Calculated properties

Task: estimate the HSE06 result for Ga$_{5}$Ba$_{4}$LiSe$_{12}$ (space group P$\bar{4}$2$_{1}$c) (after r2SCAN+rVV10 structural relaxation).
Answer: calculated band gap 2.93 eV

Task: estimate the HSEsol result for IrS$_{2}$ (iridium(IV) sulfide) (space group Pnma).
Answer: mean atomic volume 16.2 Å3/atom
As measured, IrS2 (Pnma) has a volume of 16.54 Å³/atom (diffraction).

Q: What does PBE0 give for TaCl$_{3}$ (tantalum trichloride) (space group C2/m)?
A: The unit-cell edge length a is 6.237 Å, the length of lattice vector b is 9.856 Å, the cell parameter along the c axis is 7.150 Å and the β angle is 99.94 deg.

Task: estimate the r2SCAN0 result for CaTi2O4-type magnesium chromite.
Answer: calculated band gap 5.49 eV
In the lab, MgCr2O4 (Fd-3m) shows a band gap of 3.1 eV (nanostructure).

Task: estimate the revPBE+D3 result for InSb2Se4Br (space group C2/m).
Answer: mean atomic volume 26.4 Å3/atom
Experiment gives it a volume of 27.35 Å³/atom (293 K, diffraction).

Task: estimate the PBEsol result for pyrite-type rhodium diselenide.
Answer: mean atomic volume 17.9 Å3/atom
In experiments on it, the volume is 17.84 Å³/atom (diffraction).

Q: What does r2SCAN0 give for Ni2Si (space group Pnma)?
A: The enthalpy of formation is -0.47 eV/atom.
Experimentally, it has a formation enthalpy of -33.6 kcal/mol (298 K).

Task: estimate the HSE06+D3 result for A15 AlMo$_{3}$ (space group Pm$\bar{3}$n).
Answer: unit-cell edge length a 4.854 Å
In the lab, AlMo3 (Pm-3n) shows a = 4.95 Å (A15).

Q: What does r2SCAN-L give for seligmannite CuPbAsS$_{3}$?
A: The calculated minimum direct band gap is 0.97 eV.
In the lab, it shows a band gap of 1.31 eV (orthorhombic).

Q: What does PBEsol give for ZrS$_{3}$ (zirconium trisulfide) (space group P2$_{1}$/m)?
A: The unit-cell edge length a is 5.080 Å, the length of lattice vector b is 3.601 Å, the cell parameter along the c axis is 9.091 Å and the β angle is 97.14 deg.
As measured, ZrS3 (P21/m) has a = 5.111, b = 3.618, c = 8.973 Å (powder XRD at room temperature, on the paper's own axes).

Q: What does BLYP give for spinel cadmium chromium sulfide?
A: The enthalpy of formation is -0.76 eV/atom.

Task: estimate the RPBE result for sursassite Mn$_{2}$Al$_{3}$Si$_{3}$O$_{14}$H$_{3}$.
Answer: Mn spin moment 4.23 μ_B

Q: What does r2SCAN+rVV10 give for cubic perovskite barium iridate?
A: The atomization energy per atom is 5.45 eV/atom.

Task: estimate the MS2 result for delafossite copper gallium oxide (space group R$\bar{3}$m).
Answer: unit-cell edge length a 2.971 Å and cell parameter along the c axis 17.158 Å
Experiment gives it a = 2.98, c = 17.1 Å (delafossite).

Task: estimate the optB86b-vdW result for cubic yttrium(III) oxide (space group Ia$\bar{3}$).
Answer: unit-cell edge length a 10.600 Å
In experiments on it, a = 10.6 Å (bixbyite, phase in directionally solidified NiO-Y2O3 eutectic, X-ray diffraction).

Q: What does PBEsol give for RbYTe$_{2}$O$_{6}$ (space group Pnma)?
A: The unit-cell edge length a is 13.568 Å, the length of lattice vector b is 6.057 Å and the cell parameter along the c axis is 8.708 Å.
Experiment gives it a = 13.728, b = 6.041, c = 8.632 Å (298 K, diffraction, on the paper's own axes).

Task: estimate the PBEsol result for NaYTe4O10 (space group P42/nbc).
Answer: unit-cell edge length a 8.950 Å and cell parameter along the c axis 13.377 Å
In the lab, it shows a = 8.934, c = 13.485 Å (298 K, diffraction).

Task: estimate the revPBE+D3 result for EuVO$_{4}$ (europium vanadate) (space group I4$_{1}$/amd).
Answer: calculated band gap 0.00 eV

Task: estimate the PBE+D3 result for delta-molybdenum mononitride (space group P6$_{3}$mc).
Answer: bulk modulus B 355 GPa
When it is measured, the bulk modulus is 345 GPa (powder, synchrotron X-ray diffraction in a diamond anvil cell).

Q: What does r²SCAN give for BiAgP$_{2}$S$_{6}$ (space group P$\bar{1}$) (remark: it relaxed far from the starting structure)?
A: The calculated band gap is 1.41 eV.
As measured, BiAgP2S6 (P-1) has a band gap of 1.7 eV (powder, 295 K, diffuse reflectance).

Q: What does PBEsol give for AlTi$_{2}$N (space group P6$_{3}$/mmc)?
A: The enthalpy of formation is -1.28 eV/atom.

Q: What does optB86b-vdW give for Ca$_{10}$Ge$_{16}$B$_{6}$O$_{51}$ (space group Pba2)?
A: The mean atomic volume is 11.4 Å3/atom.

Q: What does r2SCAN0 give for hcp Re (space group P63/mmc)?
A: The bulk modulus B is 425 GPa.
Measurements on Re (P63/mmc) find a bulk modulus of 372 GPa (hcp).

Q: What does revTPSS give for CaAlSiN$_{3}$ (CASN) (space group Cc)?
A: The unit-cell edge length a is 9.890 Å, the length of lattice vector b is 5.667 Å, the cell parameter along the c axis is 5.053 Å and the β angle is 90.15 deg.

Q: What does LDA give for BaNiF$_{4}$ (barium nickel fluoride) (space group Cmc2$_{1}$)?
A: The unit-cell edge length a is 4.069 Å, the length of lattice vector b is 13.938 Å and the cell parameter along the c axis is 5.634 Å.
When it is measured, a = 4.159, b = 14.492, c = 5.808 Å (296 K, diffraction, on the paper's own axes).

Task: estimate the rev-vdW-DF2 result for NiLuSi$_{3}$ (space group Cmmm).
Answer: P-wave velocity 5.99 km/s, transverse sound velocity 3.56 km/s and T$_{Debye}$ 467 K

Task: estimate the B3LYP result for Tl$_{3}$AsS$_{4}$ fangite (remark: it relaxed far from the starting structure).
Answer: calculated band gap 3.34 eV
Experimentally, it has a band gap of 1.8 eV.

Q: What does LAK give for orthopyroxene-type manganese metagermanate?
A: The calculated band gap is 1.25 eV.

Q: What does r2SCANh give for orthorhombic samarium orthoaluminate?
A: The static ε$_{r}$ is 18.7.
Measurements on it find a static permittivity of 20 (perovskite, ceramic, at microwave frequency).

Task: estimate the revPBE result for In$_{3}$CuK$_{2}$Se$_{6}$ (space group C2/c).
Answer: unit-cell edge length a 11.839 Å, length of lattice vector b 11.870 Å, cell parameter along the c axis 22.195 Å and β angle 97.83 deg

Q: What does rev-vdW-DF2 give for Cr$_{3}$Si (trichromium silicide) (space group Pm$\bar{3}$n)?
A: The modulus of elasticity in shear (isotropic) is 157 GPa, the Young's modulus of a randomly oriented polycrystal is 390 GPa, the Poisson's ratio (polycrystalline average) is 0.245, the elastic constant C$_{11}$ is 494 GPa, the elastic constant C$_{12}$ is 135 GPa and the elastic constant C$_{13}$ is 135 GPa.
As measured, it has a shear modulus of 137 GPa, a Young's modulus of 351 GPa, a Poisson's ratio of 0.286, a C11 of 415.5 GPa (single crystal, ultrasonic wave speeds) and a C12 of 98.7 GPa.

Q: What does PBE0 give for ilmenite sodium bismuthate(V) (single point on the r2SCAN geometry)?
A: The calculated band gap is 3.36 eV.
When it is measured, the band gap is 2.62 eV.